Computed values

LiNaSe2 (space group P63/mmc)
functional: r2SCAN
cell volume per atom: 22.3 A^3/atom

Au (space group Im-3m)
functional: AM05
cell volume per atom: 17.0 A^3/atom
experiment: Au (Fm-3m): volume 16.88 Å³/atom (293 K, diffraction)

CoFe (space group Cmmm)
functional: MACE-MPA-0 (machine-learned potential)
cell volume per atom: 11.6 A^3/atom
experiment: CoFe (Pm-3m): volume 11.66 Å³/atom (diffraction)

GaN2Y (space group P-4m2)
functional: WC
cell volume per atom: 14.7 A^3/atom

molybdenum(VI) oxide-II
functional: LDA
cell volume per atom: 11.9 A^3/atom
experiment: MoO3 (Pnma): volume 12.69 Å³/atom (diffraction)

cadmium indium telluride (space group Ama2)
functional: PBE
cell volume per atom: 37.4 A^3/atom
experiment: CdIn2Te4 (I-4): volume 34.10 Å³/atom (diffraction)

GeHfO3 (space group Pm-3m)
functional: vdW-DF-cx
cell volume per atom: 13.4 A^3/atom

CaO6SrTi2 (space group Cmcm)
functional: PBEsol
cell volume per atom: 11.5 A^3/atom

NPbSbZr (space group P3m1)
functional: PET-OMat-S (machine-learned potential)
cell volume per atom: 24.4 A^3/atom

SiC (space group P-6m2), started as P-6m2
functional: GFN1-xTB (tight binding)
cell volume per atom: 16.0 A^3/atom
experiment: SiC (R3m): volume 10.36 Å³/atom (diffraction)

α-scandium
functional: PBEsol
cell volume per atom: 23.7 A^3/atom
experiment: volume 24.97 Å³/atom (diffraction)

Zn2Ge2AsP3 (space group C2), at 1.5 GPa
functional: MACE-MPA-0 (machine-learned potential)
cell volume per atom: 20.8 A^3/atom

AlGa2P3 (space group I-4m2), uniaxial strain ε = +0.5% along [100]
functional: GFN1-xTB (tight binding)
cell volume per atom: 22.2 A^3/atom

wurtzite GeSi, +0.8% (10-10) biaxial strain
functional: PET-OMat-S (machine-learned potential)
cell volume per atom: 22.2 A^3/atom

Eu3O2S (space group P-3m1)
functional: MACE-MPA-0 (machine-learned potential)
cell volume per atom: 19.1 A^3/atom

BrMgNZn (space group R3m), at 1.5 GPa
functional: RPBE+D3
cell volume per atom: 15.2 A^3/atom

rhombohedral BiFeO3 (space group R3c), +3.6% biaxial strain in the (0001) plane
functional: PET-OMat-S (machine-learned potential)
cell volume per atom: 13.6 A^3/atom
experiment: unstrained BiFeO3 (R3c): volume 12.46 Å³/atom (298 K, diffraction)

CoFe2Pd (space group P4/mmm), uniaxial strain ε = -2.4% along [001]
functional: EAM (force field)
cell volume per atom: 12.3 A^3/atom

CaF9K3Ni2 (space group P4/mmm)
functional: PBE+U
cell volume per atom: 15.0 A^3/atom

O8TaTiV2 (space group Cm)
functional: PBEsol
cell volume per atom: 12.0 A^3/atom

Al2Cu3Rh3 (space group R-3m), at 4 GPa
functional: PET-MAD-S 1.6 (machine-learned potential)
cell volume per atom: 12.9 A^3/atom

GeHf4O16SiTi2 (space group P-4m2)
functional: MACE-MPA-0+D3(BJ) (machine-learned potential)
cell volume per atom: 11.8 A^3/atom

Cd2O3Zn (space group C2/m)
functional: r2SCAN
cell volume per atom: 13.4 A^3/atom

Cu2ZrP2 (space group P-3m1), +1.2% uniaxial strain along [0001]
functional: PBEsol
cell volume per atom: 15.1 A^3/atom